DFT results

Crystal	Space group	Case	Functional	Remark	Result	observed
TiSi$_{3}$	Imma	-	r2SCAN	-	computed energy band gap 0.00 eV	-
Ba$_{3}$NF$_{3}$	P2$_{1}$/m	-	r2SCAN	-	modulus of rigidity 21 GPa; modulus of elasticity 54 GPa	-
LaInGa$_{2}$O$_{6}$	Pbca	-	r2SCAN	-	computed energy band gap 3.32 eV	-
L21 Ru$_{2}$MnGa	-	-	r2SCAN	-	net magnetic moment μ 0.00 μB/atom	-
KAg$_{5}$Te$_{2}$Se	P4$_{2}$/mnm	-	r2SCAN+rVV10	-	cell volume per atom 24.3 Å³ per atom	-
Cu$_{3}$O$_{4}$	P2$_{1}$/c	-	r2SCAN	the magnetic order is undecided	net magnetic moment μ 0.11 μB/atom	-
GdZn3O4	P21/m	-	r2SCAN	-	formation energy -2.11 eV per atom	-
La$_{2}$WO$_{5}$	P4/m	-	r2SCAN	-	computed energy band gap 0.93 eV	-
Co$_{3}$Pt	P$\bar{6}$m2	-	r2SCAN	-	bulk modulus B 227 GPa	-
Sc$_{2}$Si	P2/c	-	r2SCAN	the magnetic order is undecided	net magnetic moment μ 0.01 μB/atom	-
InTaS$_{4}$	P1	-	r2SCAN+rVV10	-	formation energy -0.91 eV per atom	-
Ho$_{2}$(SO$_{4}$)$_{3}$	Pbcn	-	HSE06	4f levels left out	computed energy band gap 7.89 eV	-
chalcopyrite NaPN2	I-42d	-	r2SCAN	-	bulk modulus B 143 GPa	-
Hf$_{2}$Co$_{3}$Al	P$\bar{3}$m1	-	r2SCAN	-	net magnetic moment μ 0.33 μB/atom	-
Sc$_{3}$TiMnP$_{5}$	Pm	-	r2SCAN+rVV10	the magnetic order is undecided	max. atomic moment 3.70 μB; μ$_{0M}$ 0.25 T; magnitude of the spin polarisation P at the Fermi energy 12 %; ferromagnetic stabilization energy relative to the lowest competing magnetic order 0.0 meV per magnetic atom	-
manganese(III) oxide	C2/c	-	r2SCAN+U	-	cell volume per atom 14.2 Å³ per atom	Mn2O3 (Ia-3): volume = 10.45 Å³/atom (diffraction)
Sr$_{2}$Mn$_{2}$NCl$_{5}$	P$\bar{4}$2$_{1}$m	-	r2SCAN+U+rVV10	-	cell volume per atom 24.0 Å³ per atom	-
Sr2Al2SiO7	P-421m	-	r2SCAN	-	cell volume per atom 13.4 Å³ per atom	-
LaMgGaTe4	I222	-	r2SCAN+rVV10	-	formation energy -1.04 eV per atom	-
ScMn$_{4}$C$_{3}$	P4/mmm	-	r2SCAN	-	formation energy 0.02 eV per atom	-
CoRhBi$_{3}$	Cmmm	double counting: fixed, kelvin: 600	PBEsol+DMFT at 600 K with a fixed double counting, paramagnetic	-	gap in the paramagnetic DMFT spectral function 0.0 eV; mass enhancement m*/m from DFT+DMFT 1.76; electronic specific heat coefficient γ per formula unit from dynamical mean-field theory 22.1 mJ/(mol K²); largest long-time local moment (z component, paramagnetic DMFT) 0.83 μB; largest equal-time local moment ⟨m_z²⟩^(1/2) from dynamical mean-field theory (DMFT) 1.52 μB	-
Cs2EuO2	P-1	-	r2SCAN	the magnetic order is undecided	net magnetic moment μ 1.27 μB/atom	-
Mn$_{3}$Zn$_{2}$Ge$_{5}$	Amm2	-	r2SCAN	-	formation energy -0.04 eV per atom	-
YPtAl	P$\bar{6}$m2	-	r2SCAN	-	density 8.36 g/cc; energy above the convex hull of competing phases 145 meV/atom; cohesive energy 5.56 eV per atom; Fermi-level density of states 0.66 per eV per atom	-
Cr$_{2}$CoGa	P2$_{1}$/m	-	r2SCAN	-	formation energy -0.07 eV per atom	-
Cu$_{2}$IrO$_{4}$	Fd$\bar{3}$m	-	r2SCAN	-	cell volume per atom 10.8 Å³ per atom	-
Fe$_{3}$Al$_{2}$	I4$_{1}$/amd	-	r2SCAN	-	bulk modulus B 145 GPa	-
In₂RuSbO₈	P2/c	-	LDA+U	-	spin-spiral rotation angle per unit length (generalized Bloch theorem) 339 ° per nm	-
SrMnZr2O6	R3	-	r2SCAN+U	-	formation energy -3.33 eV per atom	-
NiMo2O6	C2/m	-	r2SCAN+U	-	computed energy band gap 1.56 eV	-
CuTiSe$_{2}$	Cm	-	r2SCAN	-	modulus of rigidity 34 GPa; modulus of elasticity 90 GPa	-
S$_{6}$O$_{18}$	P$\bar{1}$	-	r2SCAN+D4	-	cell volume per atom 13.6 Å³ per atom	S6O18 (Pna21): volume = 14.49 Å³/atom (diffraction)